Simulation summary

TiHfPb₂O₆ (Pmm2, No. 25) was studied in rSCAN, where its cell volume per atom equals 13.4 Å³/atom.

BiTaAl₂O₈ (P2, No. 3) was studied in PET-OMAD-S (machine-learned potential), where its cell volume per atom equals 10.4 Å³/atom.

Ti4N4SO (Cm) was studied in SevenNet-0+D3(BJ) (machine-learned potential), where its cell volume per atom equals 15.9 Å³/atom.

Within MACE-MPA-0 (machine-learned potential), Sc₃AlO₆ (Cm, No. 8) is found to have a cell volume per atom of 11.5 Å³/atom.

Within DFT-PBEsol, AlB₂N₃ (P6₃mc, No. 186) ((0001) plane strained biaxially by +0.5%) is found to have a cell volume per atom of 7.5 Å³/atom.

demicheleite-(Br) (BiSBr) (Pnma) was studied in PBE+D3, where its cell volume per atom equals 28.1 Å³/atom. As measured, it has a volume of 26.00 Å³/atom (diffraction).

Within Stillinger-Weber (force field), CdZn3SSe3 (R3m) is found to have a cell volume per atom of 23.2 Å³/atom.

γ-MoC (P-6m2) was studied in PET-MAD-S 1.6 (machine-learned potential), where its cell volume per atom equals 10.4 Å³/atom.

Within MACE-MPA-0 (machine-learned potential), Ga6SbBi5 (Pmm2) is found to have a cell volume per atom of 32.1 Å³/atom.

NiAl2 (Immm) (-1.6% biaxial strain in the (001) plane) was studied in DFT-PBEsol, where its cell volume per atom equals 13.1 Å³/atom.

Within DFT-PBEsol, rock-salt silver monofluoride is found to have a cell volume per atom of 14.5 Å³/atom. Measurements on AgF (Fm-3m) find a volume of 14.89 Å³/atom (diffraction).

Within SevenNet-l3i5+D3(BJ) (machine-learned potential), cubic perovskite KMgF3 (Pm-3m) (+1% biaxial strain in the (110) plane) is found to have a cell volume per atom of 13.1 Å³/atom. Experiment gives unstrained KMgF3 (Pm-3m) a volume of 12.70 Å³/atom (diffraction).

Zn₅CdO₆ (Cm, No. 8) ((100) plane strained biaxially by +1.2%) was studied in DFT (LDA), where its cell volume per atom equals 12.2 Å³/atom.

Within DFT-PBEsol, Bi₄Se₃Te₃ (C2, No. 5) is found to have a cell volume per atom of 30.6 Å³/atom.

Within DFT-r2SCAN, HgSTe₄ (Pmmn, No. 59) is found to have a cell volume per atom of 33.0 Å³/atom.

tetragonal perovskite barium titanium oxide ((110) plane strained biaxially by -2.4%) was studied in DFT-PBE, where its cell volume per atom equals 12.9 Å³/atom. Experimentally, unstrained BaTiO3 (P4mm) has a volume of 12.86 Å³/atom (diffraction).

MnFeNi6 (P4/mmm) (+1.6% uniaxial strain along [001]) was studied in DFT-PBE, where its cell volume per atom equals 11.3 Å³/atom.

Within DFT-PBEsol, TaPb₂ScO₆ (P4/mmm, No. 123) is found to have a cell volume per atom of 13.3 Å³/atom.

Within PET-MAD-S 1.6 (machine-learned potential), Al₄LuNa (Pm, No. 6) (remark: doubtful: it relaxed to a cell whose proportions differ from the given one's by over 8%) is found to have a cell volume per atom of 20.4 Å³/atom.

titanium monosulphide (P-6m2, No. 187) (-2% uniaxial deformation along [0001]) was studied in DFT-PBE, where its cell volume per atom equals 14.8 Å³/atom. In experiments on unstrained TiS (R-3m), the volume is 14.86 Å³/atom (diffraction).

BePbS₂ (P3m1, No. 156) was studied in DFT-r2SCAN, where its cell volume per atom equals 22.8 Å³/atom.

Within rigid-ion Morse (force field), ZnMgO₂ (Cmmm, No. 65) ((001) plane strained biaxially by -0.8%) is found to have a cell volume per atom of 12.3 Å³/atom.

Al₅P₂As₂Sb (R3m, No. 160) was studied in DFT (LDA), where its cell volume per atom equals 22.7 Å³/atom.

Within PET-OMat-S (machine-learned potential), SnSi (P2₁, No. 4) is found to have a cell volume per atom of 24.3 Å³/atom.

ZnCdS₂ (P-4m2, No. 115) was studied in Stillinger-Weber (force field), where its cell volume per atom equals 22.2 Å³/atom.

Within SevenNet-l3i5 (machine-learned potential), BiFeI (Pmn2₁, No. 31) is found to have a cell volume per atom of 23.8 Å³/atom.

Within PET-OMAD-S (machine-learned potential), Zn₃SiO₅ (P4/nmm, No. 129) ((001) plane strained biaxially by -1%) is found to have a cell volume per atom of 10.4 Å³/atom.

Sn₂Cu₃Ag₃ (Pmm2, No. 25) was studied in PET-OMAD-S (machine-learned potential), where its cell volume per atom equals 16.1 Å³/atom.

Within DFT-PBEsol, NbZrPb₂O₆ (P4/mmm, No. 123) ((001) plane strained biaxially by +2%) is found to have a cell volume per atom of 14.1 Å³/atom.

VNiO₃F₂ (Cmcm, No. 63) was studied in PBE+U, where its cell volume per atom equals 12.3 Å³/atom.

SnCdCu₂O₄ (P-3m1, No. 164) was studied in MACE-MPA-0 (machine-learned potential), where its cell volume per atom equals 15.0 Å³/atom.

Within DFT (LDA), InAl₅N₆ (P-3m1, No. 164) is found to have a cell volume per atom of 8.7 Å³/atom.